Compound  Symmetry  Case  experimental value  Method  Calculated energy gap [eV]
GaBN2  P3m1  (11-20) surface, 4.3 Å film  -  r2SCAN+rVV10  1.9
AlN  -  (11-20) surface plane, thickness t = 6.3 Å  bulk AlN (hexagonal, P63mc): band gap 5.9 eV (293 K)  HSE03  3.7
La3ScGa2Te9  P31m  -  -  PBE+D3(BJ)  0.7
ZrTi2N3  I4/mmm  (1 1 0) surface plane, thickness t = 4.4 Å  -  LDA  0.0
polar orthorhombic HfO2  Pca21  (0 1 0) surface plane, thickness t = 15.2 Å  bulk HfO2 (phase not stated): band gap 5.6 eV  HSE06@PBE  5.3
NaYAsBr  R3m  -  -  r2SCAN+rVV10  2.3
hexagonal antiperovskite Ba3NSb  P63/mmc  -  -  HSE03  1.2
Ba2AlSb  Amm2  -  -  GGA-PBE  0.0
ZnSiSb2  R3m  (11-20) surface plane, thickness t = 8.5 Å  -  GGA-PBEsol  0.0
In5GaTe6  -  two-dimensional crystal  -  LAK  2.0
Ni2TlS2  I4/mmm  (1 0 1) surface plane, thickness t = 3.6 Å  bulk Ni2TlS2 (ThCr2Si2-type tetragonal, I4/mmm): band gap 0 eV (metallic, no gap)  LDA  0.0
GeSi2  C2/m  (0 0 1) surface plane, 11.5 Å layer with hydrogen surface passivation  -  vdW-DF-cx  0.9